Q: What does an index that was given by hand give for tetragonal hafnium platinum indium arsenide (Hf2Pt2InAs) [I-42d] (gap: HSE06, wavelength: 365, period: 100, width: 30, height: 150) (remark: with an index that was given by hand)?
A: The WGP transmittance T at λ = 365 nm is 58 %, the film refractive index at 365 nm is 4.02 and the k (film, λ = 365 nm) is 2.49.

Q: What does SCAN give for trigonal CuGe3Si [P-3m1]?
A: The E_form is 0.03 eV per atom.

Q: What does r²SCAN give for monoclinic hafnium tantalum carbide (Hf5TaC6) [C2/m]?
A: The modulus of rigidity (G) is 211 GPa and the tensile modulus is 498 GPa.

Task: estimate the r²SCAN result for ScAl6N7 [P63].
Answer: K0 199 GPa

Task: estimate the HSE result for monoclinic calcium chromium oxide (Ca3Cr2O8) [C2/c] (temperature: 300).
Answer: relative weight of the four-phonon channel in the scattering of phonons that carry heat, from HSE06-based Boltzmann transport at room temperature 10.0 % and phonon MFP at 50% of cumulative κL at room temperature from the HSE06 Boltzmann transport equation 4.0 nm

Q: What does r2SCANh give for K2CdGeTeSeS2 [Cm]?
A: The average volume per atom is 28.1 Å³ per atom.

Q: What does HSE give for rhombohedral lithium titanium oxide (Li2TiO3) [R-3c]?
A: The average volume per atom is 8.3 Å³ per atom.
As measured, Li2TiO3 (C2/c) has a volume of 8.86 Å³/atom (diffraction).

Q: What does Boltzmann equation in r2SCAN+rVV10 give for triclinic As3Cd3Hg3Se12SnTl [P1]?
A: The wave-like tunneling fraction of the lattice thermal conductivity at room temperature from r2SCAN with van der Waals corrections is 54 %, the lattice thermal conductivity anisotropy ratio κ_max/κ_min at room temperature (BTE, r2SCAN) is 1.20, the minimum principal component of κph(300 K) from the BTE at the r²SCAN level is 0.23 W/mK, the mean phonon Γ/ω (r2SCAN+vdW, 300 K) is 5.2 % and the mean κ_lat at room temperature obtained by solving the phonon Boltzmann equation with r2SCAN force constants is 0.25 W/mK.

Task: estimate the r²SCAN result for NiBe3 [P3m1].
Answer: modulus of rigidity (G) 138 GPa and tensile modulus 322 GPa

Q: What does r2SCAN, from the optical spectrum give for cubic copper silicide (Cu10Si3) [P-43m]?
A: The plasma frequency ωp of the free electrons is 3.36 eV.

Task: estimate the r²SCAN result for tetragonal CdCu2O4Si [I-42m].
Answer: average volume per atom 12.0 Å³ per atom

Q: What does r2SCAN+rVV10 give for Cu4Se3S [P3m1]?
A: The minimum ħω_p over polarizations is 3.51 eV, the principal plasma energy ratio ħω_p,mid/ħω_p,max is 1, the solar absorptance of a flat surface is 39 %, the daylight transmittance at a film thickness of 10 nm is 81 %, the −ε1/ε2 at 1064 nm is 1.00 and the optical reflectivity at a wavelength of 1064 nm is 76 %.

Q: What does r²SCAN give for monoclinic molybdenum boride (MoB) [P2_1/m]?
A: The average volume per atom is 10.3 Å³ per atom.
Measurements on MoB (I41/amd) find a volume of 10.23 Å³/atom (diffraction).

Q: What does r²SCAN give for orthorhombic Ta-Ir compound TaIr(100) surface [Pmma]?
A: The work function Φ is 4.41 eV.

Task: estimate the r2SCAN+rVV10 result for famatinite AlAs4Ga3.
Answer: modulus of rigidity (G) 47 GPa and tensile modulus 116 GPa

Q: What does HSE give for cubic As2Hg3Se6 [I-43m]?
A: The calculated band gap Eg is 2.17 eV.

Q: What does Boltzmann equation in PET-MAD, on a structure that the potential relaxed and DFT didn't give for orthorhombic FO2V [Cmcm] (temperature: 300)?
A: The MLIP-BTE ⟨κ_lat⟩ at room temperature is 5.38 W/mK, the lattice thermal conductivity along the most conductive direction at room temperature from the Boltzmann transport equation with a machine-learned potential is 7.93 W/mK, the Tr(κL)/3 of the isotope-pure crystal at room temperature from the phonon Boltzmann equation with an ML interatomic potential is 5.39 W/mK, the average phonon linewidth-to-frequency ratio at room temperature from the Boltzmann transport equation with a machine-learned interatomic potential is 6.10 %, the relative weight of the Wigner coherence term in κ_lat at room temperature (BTE with an ML interatomic potential) is 13.00 % and the fraction of the scattering of heat-carrying phonons arising from four-phonon (4ph) processes at room temperature in a Boltzmann transport calculation with a machine learning interatomic potential (MLIP) is 16.0 %.

Task: estimate the r2SCAN, of the electrons alone, at long wavelengths result for CaMg5Ta2O2N6 [Imm2].
Answer: birefringence δ 0.239 and real part of the refractive index 2.593

Q: What does r²SCAN give for hexagonal Dy-Cu-Cd compound DyCuCd [P-62m]?
A: The room-temperature resistivity is 24.1 μΩ·cm.

Task: estimate the r²SCAN result for cubic Ru-Pd-In compound Ru3PdIn4 [Im-3m] (spin-orbit: if heavy).
Answer: electrical resistivity of a square nanowire 8 nm wide at room temperature (r2SCAN, with any SOC correction) 35.4 μΩ·cm

Q: What does r²SCAN give for tetragonal Cd-In compound CdIn [I4_1md]?
A: The mass density is 7.63 g/cm3, the energy of cohesion is 1.71 eV per atom and the DOS(EF) is 0.32 per eV per atom.

Q: What does GGA-PBEsol give for hexagonal Zr-Cu-Cd compound Zr6CuCd2 [P-62m]?
A: The K0 is 105 GPa.

Task: estimate the Boltzmann equation in r2SCAN+U result for tetragonal zinc nickel oxide (ZnNiO2) [P4/mmm] (temperature: 300).
Answer: mean fractional linewidth ⟨Γ/ω⟩ at room temperature from the r2SCAN+U phonon Boltzmann equation 3.20 % and proportion of κ_lat due to intermode phonon tunnelling at room temperature (Boltzmann transport, r²SCAN+U) 1.84 %

Q: What does HSE give for monoclinic silver indium oxide (Ag3InO6) [C2/m]?
A: The calculated minimum direct band gap is 2.11 eV.